DFT-PBEsol predicts that Rh2Co3 (I4/mmm) (at 6 GPa) has a unit-cell edge length a of 2.579 Å, a cell parameter along the c axis of 17.23 Å, a density ρ of 11.09 g/cc, a mean nearest-neighbour (NN) spacing of 2.462 Å, a minimum first-shell coordination distance d_min of Rh of 2.546 Å and a largest Rh–ligand distance in the first coordination shell of 2.651 Å.
DFT-PBEsol predicts that tetragonal MgHgSe2 (I-42d, #122) has a cell volume per atom of 27.4 Å³/atom.
PET-MAD-S 1.6 (machine-learned potential) gives orthorhombic PbSnSeTe (Pmm2, #25) (+1.2% isotropic strain within the (001) plane) a cell volume per atom of 32.0 Å³/atom.
DFT (LDA) predicts that tetragonal V3NbMn2 (P4/mmm, #123) has a cell volume per atom of 12.4 Å³/atom.
HSE06+D3 predicts that LiO2Br (P42/ncm) (+2.4% biaxial strain in the (001) plane) has a cell volume per atom of 14.5 Å³/atom.
DFT-PBEsol gives tetragonal LaAg2O4 (I41/a, #88) (+0.75% isotropic strain within the (001) plane) a cell volume per atom of 13.6 Å³/atom.
DFT-PBEsol gives monoclinic Ga2Se3S2 (Cm, #8) a formation energy of -0.42 eV per atom.
r2SCAN-L gives rhombohedral MgZr2Pt4Zn (R3m, #160) (25% unlike-species pairs, R3m ordering) (remark: doubtful: it includes the strain energy of another functional's geometry) a formation energy of -0.84 eV per atom.
As measured, unstrained USi3 (Pm-3m) has a volume of 16.44 Å³/atom (diffraction). LDA+SOC predicts that USi3 (Pm-3m) (+0.5% biaxial strain in the (001) plane) has a cell volume per atom of 15.7 Å³/atom.
DFT-PBEsol gives orthorhombic CdMnSSe (Pmm2, #25) a Voigt–Reuss–Hill shear modulus of 14.75 GPa, a VRH Young's modulus of 40.66 GPa, a largest local spin magnetic moment μ_spin of 4.296 μB, a Poisson's ratio ν_H in the Hill approximation of 0.378, an aggregate compressional wave velocity V_P of 3.997 km/s and a transverse wave speed c_T in a polycrystalline solid of 1.770 km/s.
DFT-PBEsol gives tetragonal Y3PdLi2 (P4/mmm, #123) a mean density of states in a window of roughly ±0.2 eV centred on E_F of 1.029 states/eV per atom.
DFT (LDA) gives tetragonal Co5Cu2Al7 (P4/mmm, #123) a mean density of states in a window of roughly ±0.4 eV centred on E_F of 0.425 states/eV per atom.
PET-OMat-S (machine-learned potential) predicts that rhombohedral Pb4Zn3Se7 (R3m, #160) has a lowest zone-centre optic mode frequency (negative when imaginary) of -41.54 cm-1.
As measured, PdCu3 (Pm-3m) has a volume of 12.56 Å³/atom (diffraction). EAM (force field) predicts that L12 PdCu3 (Pm-3m, #221) has a cell volume per atom of 12.7 Å³/atom.
DFT-r2SCAN predicts that hexagonal gallium(II) sulfide (GaS) (P63/mmc, #194) (NiAs-type starting geometry) (remark: doubtful) has a mean density of states in a window of roughly ±0.2 eV centred on E_F of 0.288 states/eV per atom.
MS-B86bl gives monoclinic Sn2CrTe6 (C2/m, #12) a calculated energy gap of 0.00 eV.